First-principles data

r²SCAN+D4 predicts that C₁₀H₁₀F₆IN₂P in C2/m, no. 12 (-1% isotropic strain within the (100) plane) has a computed bandgap energy of 3.83 eV.
DFT-HSE06 predicts that SrAsH in R3m, no. 160 (+0.75% isotropic strain within the (0001) plane) has a computed bandgap energy of 1.37 eV.
MS-PBEl predicts that Sc₅CoGa₄ in P4/mmm, no. 123 (-1% isotropic strain within the (001) plane) has a computed bandgap energy of 0.00 eV.
DD-r²SCANH gives C4H9NO2Se in P-1 (+1% uniaxial strain along [010]) a computed bandgap energy of 6.83 eV.
DFT-HSE06 gives NiCo4Ge2 in R-3m (+1.5% biaxial strain in the (0001) plane) a computed bandgap energy of 0.00 eV.
DFT-r2SCAN gives LaCoGaSi in Cmcm, no. 63 (with the lattice vectors of LaPtGaSi) a computed bandgap energy of 0.00 eV.
r²SCAN+D3(BJ) gives CuPt-ordered In₂AsSb in R3m, no. 160 a computed bandgap energy of 0.00 eV. Experimentally, InAs0.50Sb0.50 (alloy, zinc blende, F-43m) has a band gap of 0.11 eV (film, 5 K, magneto-infrared transmission).
HSEsol predicts that Nb₂IrGa₃ in R-3m, no. 166 has a computed bandgap energy of 0.00 eV.